| Crystal | Symmetry | Case | Method | Volume per atom [A^3/atom] | experiment |
|---|---|---|---|---|---|
| MgGeP2 | I-42d | -2% biaxial strain in the (100) plane | DFT (LDA) | 21 | - |
| beta-Al2TiO5 | Cmcm | [010] axis strained uniaxially by -2.4% | MACE-MPA-0 (machine-learned potential) | 10 | - |
| Zr2NbMo5 | C2/m | - | DFT (r2SCAN) | 17 | - |
| Be5Se2Te3 | I-4m2 | under 3 GPa | DFT-PBEsol | 19 | - |
| CSi7 | Pmm2 | - | DFT (LDA) | 17 | - |
| Zn2Al2Se3Te2 | P-3m1 | - | vdW-DF3-opt2 | 25 | - |
| GaBAl4N6 | Cm | - | DFT-PBEsol | 10 | - |
| SrPtZnAl2 | I4mm | - | r2SCAN+D3(BJ)-ATM | 20 | - |
| HgGaAlTe4 | I-4 | - | r2SCAN+D3(BJ) | 32 | - |
| CsRbBr2 | R-3m | - | DFT-PBEsol | 43 | - |
| Ag2CdSiS4 | I-42m | - | PET-OMat-S (machine-learned potential) | 23 | - |
| MgIn2Ru3Ir3Sn3 | Imm2 | - | DFT-PBEsol | 16 | - |
| La2Si | Cmcm | - | optB88-vdW | 31 | - |
| ZrAs2O6F2 | P-3m1 | under 2 GPa | HSE06+D3 | 14 | - |
| Y4PAsBi2 | P2/m | - | hybrid DFT (HSE06) | 27 | - |
| Ti4ZnInO2 | P-6m2 | biaxial ε∥ = -2.4%, (10-10) plane | HISS | 13 | - |
| Al4PAs2Sb | P-42m | - | GFN1-xTB (tight binding) | 22 | - |
| BaNbP2O8 | C2/m | [100] axis strained uniaxially by +1.5% | r2SCAN+rVV10 | 14 | - |
| Li2SiSeS2 | Cc | - | DFT-PBEsol | 20 | - |
| D022 VNi3 | I4/mmm | - | r2SCAN+rVV10 | 11 | volume = 11.14 Å³/atom (diffraction) |
| TaWCo4 | Cmmm | - | PET-OMat-S (machine-learned potential) | 13 | - |
| CoPtNi2 | F222 | - | DFT (r2SCAN) | 12 | - |
| HfTiFe10 | C2/m | - | PET-OMat-S (machine-learned potential) | 12 | - |
| orthorhombic-I HfO2 | Pbca | - | MS-PBEl | 11 | volume = 11.04 Å³/atom (diffraction) |